optB88-vdW run on Cd3SbCl3 (Pm-3m) finished: density of states N(E) averaged over approximately E_F ± 0.2 eV = 0.117 states/eV per atom, Hill-averaged shear modulus G_H = 19.11 GPa, VRH-averaged elastic modulus E = 50.48 GPa, elastic tensor component C11 = 95.41 GPa, elastic tensor component C12 = 22.80 GPa, elastic tensor component C44 = 12.06 GPa
TASK run on Cs3RbOI2 (Immm, No. 71) finished: calculated band gap E_g = 3.3 eV
HSE06+D3 run on Sr2SeI2 (R-3m, No. 166), in the unit cell of Sr2TeI2 finished: bulk modulus B = 7 GPa
HSE run on KO (Cmce, No. 64) finished: lattice parameter a = 6.745 Å, unit-cell parameter b = 7.001 Å, lattice parameter c = 6.508 Å, mass density = 2.381 g/cc, mean nearest-neighbour distance = 2.088 Å, shortest O nearest-neighbour distance = 1.492 Å; vs experiment: a = 6.736, b = 7.001, c = 6.479 Å (diffraction, on the paper's own axes), density 2.4 g/cm³
HSE03 run on Pd7Sn3 (C2/m), +3% biaxial strain in the (001) plane finished: density of states N(E) averaged over approximately E_F ± 0.2 eV = 0.329 states/eV per atom, strain energy = 15.46 meV/atom, half-trace of the in-plane stress tensor (compression negative) = 4.467 GPa
r²SCAN run on Cs2MnF4 (I4/mmm) (remark: not the ground state) finished: bulk modulus B = 38 GPa
HSE run on Nb4MoSi3C8 (P3m1, No. 156), +1.6% biaxial (0001) strain at constant perpendicular cell length finished: calculated band gap E_g = 0.0 eV
r²SCAN run on D019 Ti3Al, shear strain of +3.6% between the [1-100] and [0001] directions finished: mean nearest-neighbour distance = 2.802 Å, shortest Ti nearest-neighbour distance = 2.802 Å, longest center-to-vertex distance in the Ti coordination polyhedron = 2.947 Å